First-principles data

PbWO4 (space group I41/amd, No. 141) was studied in DFT (LDA) (remark: doubtful: it includes the strain energy of another functional's geometry), where its formation energy equals -2.09 eV per atom. In the lab, PbWO4 (stolzite, I41/a) shows a formation enthalpy of -268.1 kcal/mol.
α-PbF2 (space group Pnma) (+1% biaxial strain in the (010) plane) was studied in DFT-PBEsol (remark: doubtful), where its conduction-band effective mass equals 0.87 m_e.
HfTi2VO8 (space group P-4m2) (+3.6% biaxial strain in the (001) plane) was studied in DFT-PBEsol, where its density of states N(E) averaged over approximately E_F ± 0.4 eV equals 0.291 states/eV per atom, its spin polarization around the Fermi energy equals 76.85 %, its largest local spin magnetic moment μ_spin equals 0.842 μB and its half-trace of the in-plane stress tensor (compression negative) equals 10.34 GPa.
Within RPBE, Pb2MgS2Se (space group P-3m1, No. 164) is found to have a directional harmonic mean hole mass ⟨1/m_h*⟩⁻¹ of 0.251 m_e.
Within DFT-PBEsol, Pd (space group Fm-3m) is found to have a C44 of 77.25 GPa, a ν_VRH of 0.379, a polycrystalline longitudinal sound velocity of 4.769 km s⁻¹, an isotropic aggregate V_S of 2.103 km s⁻¹ and a Debye temperature Θ_D from the average sound velocity of 289.7 K. Experimentally, it has a C44 of 71.2 GPa (0 K, low-temperature limit), a Poisson's ratio of 0.393 (polycrystal, 291 K, pure, cast), a longitudinal speed of sound of 4.599 km/s (298 K, quasi-isotropic), a transverse speed of sound of 1900 m/s (fcc) and a Debye temperature of 275 K (fcc, calorimetric, approximate).
ZnTe (space group P6422, No. 181) was studied in revPBE, where its calculated E_g^dir equals 0.430 eV. When ZnTe (cubic, F-43m) is measured, the band gap is 2.2 eV (298 K).
Within DFT-PBEsol, K2PtCl4 (space group P4/mmm) is found to have an average volume per atom of 28.2 Å^3/atom. When it is measured, the volume is 29.23 Å³/atom (diffraction).
In2AuSb3 (space group Imm2, No. 44) was studied in PET-OMat-S (machine-learned potential), where its incompressibility equals 40 GPa.
HfZr2TiO8 (space group P-4m2, No. 115) was studied in DFT-PBEsol, where its average volume per atom equals 10.7 Å^3/atom.
Within DFT-PBE, SnSi3 (space group P3m1) (at 3 GPa) is found to have a calculated band gap of 0.00 eV.
Within DFT-PBEsol, VW3CN3 (space group Cm, No. 8) is found to have a formation energy of -0.38 eV per atom.
Within revPBE, LiVO2 (space group R-3m, No. 166) is found to have a density of states N(E) averaged over approximately E_F ± 0.2 eV of 0.536 states/eV per atom and a mean Fermi speed of 2.865 10⁵ m/s.